DFT results

ordered Rb4PtAs1.5P0.5 in Cm, no. 8 by DFT (PBEsol) => cell volume per atom 38 Å3/atom
Al4Ta2Zr in I4/mmm, no. 139 by EAM (force field) => cell volume per atom 18 Å3/atom
YCa2O3 in C2/m, no. 12 by HISS => cell volume per atom 14 Å3/atom
ordered Cd0.25Mg0.375Hg0.125Zn0.25S in C2, no. 5 by DFT (r2SCAN) => cell volume per atom 23 Å3/atom
Sc3Bi2LaO9 in Cm, no. 8 by DFT (r2SCAN) => cell volume per atom 14 Å3/atom
HfBaP2 in C2/m, no. 12 by HISS => cell volume per atom 24 Å3/atom
TiSn3O8 in Immm by rigid-ion Morse (force field) => cell volume per atom 12 Å3/atom
Zr2PbBaO6 in Fm-3m, no. 225 by DFT (PBEsol) => cell volume per atom 14 Å3/atom
Ga4In3ScO12 in C2/m, no. 12 by hybrid DFT (HSE06) => cell volume per atom 11 Å3/atom
sodium aluminum iodide (NaAlI4) in I-4, no. 82 by DFT (PBEsol) => cell volume per atom 45 Å3/atom; vs experiment: NaAlI4 (Pnma): volume 41.29 Å³/atom (diffraction)
Ti2TaNbO8 in Immm by DFT (r2SCAN) => cell volume per atom 11 Å3/atom
Co3V in P63/mmc, no. 194 by DFT (r2SCAN) => cell volume per atom 10 Å3/atom; vs experiment: Co3V (P6/mmm): volume 11.21 Å³/atom (diffraction)